First-principles data

At the r²SCAN level, a (001)-oriented surface of Hf₂Sn (I4/mmm, tetragonal) (slab thickness = 19.2 Å) shows a work function of 3.94 eV.
At the SOGGA level, the (101) surface of Ba4AgIn (P4/mmm) (7.9 Å film) (remark: doubtful: it includes the strain energy of another functional's geometry) shows a surface energy of 0.42 J/m².
According to r²SCAN, Zn substituting for Co in HfIrCoIn (F-43m) (1 in 8) has a density of states within about 0.4 eV of the Fermi level of 0.355 states/eV per atom, a spin polarisation near the Fermi level of 42.91 %, a net spin moment of the cell of 7.421 μB and a largest spin moment on one atom of 1.428 μB.
According to GAM, a (010)-oriented surface of BaGe₂Ru₂ (Fddd, orthorhombic) (slab thickness = 10.5 Å) (remark: doubtful: it includes the strain energy of another functional's geometry) has a surface energy of 1.21 J/m².
According to rev-vdW-DF2, Mn₂RhSe₈V (P-1, triclinic) has a density of 6.204 g/cm³, a mean distance to the nearest neighbour of 2.470 Å, a lattice constant a of 6.633 Å, a lattice constant b of 6.666 Å, a lattice constant c of 6.954 Å and a mean distance from Rh to its 6 nearest neighbours of 2.503 Å.
At the PET-OMat-S (machine-learned potential) level, Li substituting for Au (11-fold site) in CoAu2In2 (P3m1) (1 in 12) shows a substitution energy of -0.23 eV.
At the vdW-DF-C09 level, a two-dimensional structure of Mo₂Se₃Te₃W (remark: doubtful) shows an electron affinity of 3.68 eV.
At the HSE06 level, a neutral niobium-site vacancy in Ge₆Nb₂Ti (C222, orthorhombic) (36-atom cell, chemical potentials of the pure elements) (remark: doubtful: it includes the strain energy of another functional's geometry) shows a formation energy of 3.58 eV.
At the BEEF-vdW level, a (110)-oriented surface of ordered CoIn₀.₂Al₀.₈ (P4/mmm, tetragonal) (slab thickness = 4.0 Å) (remark: doubtful: it includes the strain energy of another functional's geometry) shows a surface energy of 1.99 J/m².
At the PBEsol level, Nb₄O₁₅Pb₂Sr₃ (P3m1, trigonal) shows a formation energy of -2.67 eV per atom.
According to HSE06, Ba2Pt3AgSn4 (P-4m2) has a density of states within about 0.4 eV of the Fermi level of 0.400 states/eV per atom.
At the HSE06 level, a (10-11)-oriented surface of strontium titanium trioxide (R-3, rhombohedral) (slab thickness = 13.3 Å) shows an ionization potential of 5.65 eV. Measurements on SrTiO3 (cubic perovskite, Pm-3m) find an ionisation energy of 7.5 eV ((001) face, photoelectron spectroscopy).
At the rev-vdW-DF2 level, ordered HfPt₂Se₄Te₀.₅S₁.₅ (P1, triclinic) shows a volume of 22.7 Å³ per atom.
At the r2SCAN+D3(BJ)-ATM level, a neutral titanium-site vacancy (next to 2 Al, 2 Mo and 8 Ti) in Al₃MoTi₄ (Cm, monoclinic) (32-atom host supercell) shows a density of states within about 0.4 eV of the Fermi level of 0.839 states/eV per atom.
At the r²SCAN level, a (100)-oriented surface of ordered Sn₀.₅Ge₀.₅Te (Fdd2, orthorhombic) (slab thickness = 19.4 Å) shows an electron affinity of 4.20 eV.
At the r²SCAN level, a substitutional yttrium impurity at the strontium site (6-fold site) in As₄Ga₂Sr₃ (C2/c, monoclinic) (1/12 substitution) shows a substitution energy of 0.50 eV.
At the optB88-vdW level, a substitutional rhodium impurity at the iridium site in Cu3Au-type Ir₃Ta (1/24 substitution) shows a density of states within about 0.4 eV of the Fermi level of 0.414 states/eV per atom.
According to BLYP, ordered LiBiSe₀.₂₅S₀.₇₅ (Cm, monoclinic) (remark: doubtful: it includes the strain energy of another functional's geometry) has a formation energy of -0.75 eV per atom.
According to r²SCAN, a substitutional ruthenium impurity at the zirconium site in Al₄C₅Zr₂ (R-3m, rhombohedral) (1/8 substitution) has a density of states within about 0.4 eV of the Fermi level of 0.208 states/eV per atom.
According to HSE06, a (100)-oriented surface of Co₂Sc₂Si (Immm, orthorhombic) (slab thickness = 7.5 Å) has a work function of 3.64 eV.
At the LDA level, a neutral fluorine-site vacancy in sodium acid fluoride (Pnnm, orthorhombic) (32-atom host supercell) shows a net spin moment of the cell of 1 μB and a largest spin moment on one atom of 0.096 μB.
According to HSE06, a (010)-oriented surface of Co₂Ni₃Pd (C2/m, monoclinic) (slab thickness = 11.4 Å) has a density of states within about 0.2 eV of the Fermi level of 0.256 states/eV per atom, a spin polarisation near the Fermi level of -21.34 % and a largest spin moment on one atom of 2.495 μB.
According to r²SCAN, neutral antisite iridium on the platinum sublattice (next to 6 Ir, 2 Pt and 4 Ti) in Ir₃Pt₃Ti₂ (Pmmm, orthorhombic) (32-atom host supercell) has a density of states within about 0.4 eV of the Fermi level of 0.435 states/eV per atom.
At the PBEsol level, a (11-20)-oriented surface of Ni₄Pd₂Pt (R3m, rhombohedral) (slab thickness = 5.3 Å) shows a surface energy of 2.24 J/m².